At the PET-MAD-S 1.6 (machine-learned potential) level, NbMo₂ (space group #129) shows a bulk elastic modulus of 155 GPa.
At the mBEEF level, Y₂Ag₂Se₃S (space group #8) (under 6 GPa pressure) shows a volume of 23.1 A^3/atom.
At the PET-MAD-S 1.6 (machine-learned potential) level, Mg₄InSn (space group #123) (remark: without LO-TO splitting) shows a highest-frequency Γ mode without LO–TO splitting of 259 1/cm.
At the r²SCAN level, In₂AsSb (space group #25) shows a Debye temperature derived from elastic moduli of 222.3 K.
At the PBEsol+DMFT level, Ta₂Co (space group #140) shows a max. long-lived d moment (PM state) of 0.040 μB, a highest instantaneous on-site magnetic moment of the d electrons of 1.434 μB and a ratio of the quasiparticle effective mass to the band mass of 1.076.
At the optB88-vdW level, Nb₃Pd₂ (space group #139) shows a calculated E_gap of 0.00 eV.
According to r²SCAN, Rb₃AlH₆ (space group #225) has a density ρ of 2.816 g/cm^3, an average nearest-neighbor distance ⟨dNN⟩ of 2.128 Å, a cell length a of 8.805 Å and an average distance from the Al site to its 6 nearest neighbors of 1.765 Å.
According to GGA-PBEsol, FeNi₄ (space group #71) (-1.5% biaxial strain parallel to (100)) has a lowest zone-center optical phonon frequency (negative if imaginary) of 127.3 1/cm.
At the r²SCAN level, AcSCl (space group #216) (-0.5% biaxial strain parallel to (111)) shows an ε(0) of 11.8.
According to r²SCAN, MgPb₂SnTe₃S (space group #6) has a volume of 31.4 A^3/atom.
According to vdW-DF2, LiAuH2 (space group R-3m) (-1% uniaxial strain along [11-20]) (remark: without LO-TO splitting) has a highest-frequency Γ mode without LO–TO splitting of 1908 1/cm.
At the HSE level, PdNi₄ (space group #87) (remark: doubtful: it relaxed to a cell whose proportions differ from the given one's by over 8%) shows a N(E) within ~0.4 eV of EF of 0.399 states/eV per atom, a spin polarisation near the Fermi level of -44.05 % and a largest on-site spin moment of 0.956 μB.
At the HSE level, Cs₂PbBr₆ (space group #225) shows a volume of 39.3 A^3/atom.
According to DD-RSH-CAM, BaMgSe₂ (space group #63) (in the BaMgS₂ lattice) has a calculated E_gap of 3.03 eV.
At the MACE-MPA-0 (machine-learned potential) level, CuZn₃Te₄ (space group #215) (-1% biaxial strain parallel to (110)) (remark: without LO-TO splitting) shows a highest-frequency Γ mode without LO–TO splitting of 170 1/cm.
At the HSE12s level, Ba2PtAu (space group Amm2) shows a volume of 32.2 A^3/atom.
At the rVV10 level, TlInCd₂F₄Cl₂ (space group #107) shows a density ρ of 5.291 g/cm^3, an average nearest-neighbor distance ⟨dNN⟩ of 2.424 Å, a cell length a of 6.277 Å, a unit-cell edge length c of 11.01 Å, an average distance from Tl to its 4 nearest neighbors of 2.878 Å and an average distance from In to its 4 nearest neighbors of 2.737 Å.
At the HSE level, TiMo₂Cr (space group #123) shows a Debye temperature derived from elastic moduli of 448.0 K.
According to r2SCAN+rVV10, SiSeH₂ (space group #8) (remark: without LO-TO splitting) has a highest-frequency Γ mode without LO–TO splitting of 4369 1/cm.
At the DD-RSH-CAM level, Rb₆Te₂SeS (space group #143) shows a calculated minimum direct band gap of 3.828 eV.
According to r²SCAN, Hg₄SiGe₃ (space group #25) has a lowest zone-center optical phonon frequency (negative if imaginary) of 11.99 1/cm.
According to r²SCAN, In₇AlN₄P₄ (space group #156) has a volume of 19.6 A^3/atom.
At the r²SCAN level, Ti3ZnC2 (space group P63/mmc) shows a density ρ of 5.139 g/cm^3, an average nearest-neighbor distance ⟨dNN⟩ of 2.224 Å, a cell length a of 3.064 Å, a unit-cell edge length c of 18.51 Å and an average distance from the Zn site to its 12 nearest neighbors of 2.964 Å. In experiments on it, a = 3.094, c = 18.721 Å (powder XRD).
At the r2SCAN+rVV10 level, Cd2Pb3S2Te3 (space group R3m) shows a heat of formation of -0.43 eV atom⁻¹.
According to SCAN, TaPdGe (space group #187) (remark: doubtful: the cell isn't fully relaxed) has a volume of 15.4 A^3/atom.
According to TASK, Tl₄SbBi₃ (space group #215) has a N(E) within ~0.2 eV of EF of 0.131 states/eV per atom.
At the GGA-PBEsol level, 2H-BaNiO₃ ((101̄0) plane strained biaxially by +1.5%, remaining dimensions unchanged) shows a calculated minimum direct band gap of 1.178 eV.
According to HSE, MgCdS2 (space group P4/mmm) has a lowest zone-center optical phonon frequency (negative if imaginary) of 82.72 1/cm.
According to r²SCAN, Ni₃PdC (space group #221) has a density ρ of 9.142 g/cm^3, an average nearest-neighbor distance ⟨dNN⟩ of 2.040 Å, a cell length a of 3.768 Å and an average distance from the Ni site to its 2 nearest neighbors of 1.884 Å.
At the AM05 level, MgY₂Cu (space group #65) shows a N(E) within ~0.4 eV of EF of 0.967 states/eV per atom.
According to HISS, LaGa₆Zn (space group #123) has a N(E) within ~0.2 eV of EF of 0.257 states/eV per atom.
According to r²SCAN, Na₃ZnF₆ (space group #146) has a lowest zone-center optical phonon frequency (negative if imaginary) of 121.0 1/cm.